Simulation summary

compound; space group; theory; remark; result; expt.
perovskite praseodymium scandate; -; r²SCAN+D3; of the electrons alone, at long wavelengths; "refractive index 2.14; birefringence 0.0531"; PrScO3 (Pnma): refractive index 2.2 (film, ellipsometry at 400 nm)
strontium hexaferrite (SrFe₁₂O₁₉); -; r²SCAN+rVV10; -; "lattice constant a 5.845 Å; lattice constant c 22.886 Å"; a = 5.883, c = 23.049 Å (M-type hexagonal, powder, 298 K, heated at 650 C, alpha-Fe2O3 also present, X-ray diffraction)
fcc palladium hydride; -; vdW-DF-cx; -; "isotropic shear modulus 44.3 GPa; isotropic Young's modulus 124 GPa; isotropic Poisson's ratio 0.395; elastic constant C11 232 GPa; elastic constant C12 180 GPa; elastic constant C13 180 GPa"; -
Tm₂ZnS₄; Pnma; revPBE+D3; -; volume 22 Å³ per atom; volume 23.21 Å³/atom (diffraction)
gahnite (zinc aluminate); -; r2SCAN; -; calculated least direct gap 4.73 eV; -
MnBr2; P-3m1; HSE06; -; formation energy -1.3 eV per atom; formation enthalpy -379 kJ/mol (trigonal, 298 K)
scheelite-type barium tungstate; -; B3LYP; -; volume 18 Å³ per atom; -
Nb3Au; Pm-3n; vdW-DF-cx; -; spin moment of Nb 0.00 μB; -